Computed values

Within DFT-PBEsol, the (110) surface of InAl4 [I4/mmm] (8.5 Å film) (remark: doubtful) is found to have a density of electronic states g(E) within roughly 0.2 eV on either side of the Fermi level of 0.476 states/eV per atom.
Within DFT (LDA), a sheet of Ga2SeS [P63mc] (1 layer) (remark: doubtful) is found to have an E$_{vac}$ − E$_{VBM}$ of 6.10 eV.
Within DFT-PBE, Sn$_{Ta}$ in orthorhombic Cr1 O4 Ta1 [Cmmm] (-3% (001) epitaxial strain ({001} in tetragonal indexing), dopant fraction 1/4) is found to have a net magnetic moment of the simulation cell (spin only) of 11 μ_B and a max. atomic spin moment m$_{s}$ of 2.613 μ_B.
a (11-20)-oriented ilmenite-type CdSnO$_{3}$ surface (thickness t = 8.2 Å) was studied in DFT-PBEsol, where its E$_{vac}$ − E$_{VBM}$ equals 6.90 eV.
Within PET-MAD-S 1.6 (machine-learned potential), an atomically thin sheet of Cd1 Cl3 I1 Mg1 is found to have an enthalpy of formation of -1.59 eV atom⁻¹.
a (100)-oriented orthorhombic Nb1 W1 surface [Cmmm] (thickness t = 8.0 Å) was studied in WC, where its work function φ equals 3.30 eV.
Within DFT-PBE, Ga$_{Ge}$ (site 4 of 4) in trigonal C1 Ge4 Si1 [P3m1] (substitution level 1/16) is found to have a density of electronic states g(E) within roughly 0.4 eV on either side of the Fermi level of 0.144 states/eV per atom.
wolframite-type ScTaO$_{4}$ was studied in WC (remark: doubtful: it includes the strain energy of another functional's geometry), where its enthalpy of formation equals -3.26 eV atom⁻¹.
Si$_{Ga}$ (site 2 of 3) in orthorhombic Al1 B3 Ga4 N8 [Pmm2] (substitution level 1/8) was studied in DFT-PBE, where its a equals 2.914 Å, its lattice parameter b equals 5.925 Å, its cell parameter along the c axis equals 8.463 Å, its ⟨d$_{NN}$⟩ (dopant site, 4-fold coordination) equals 1.759 Å and its lattice volume change on a per-atom basis equals -1.182 %.
When Mg1 O2 Zn1 (alloy, P63mc) is measured, the band gap is 4.5 eV (film). Within PBE0@PBE, a (101)-oriented tetragonal Mg1 O2 Zn1 surface [I4$_{1}$/amd] (thickness t = 7.7 Å) is found to have a calculated lowest direct bandgap of 4.288 eV.
Re3WS4Se4 [R3m] was studied in PBE+D3(BJ), where its calculated energy gap equals 0.00 eV.
Within DFT (r2SCAN), MnP-type NiSi [Pnma] is found to have a D(E$_{F}$) of 0.247 states/eV per atom.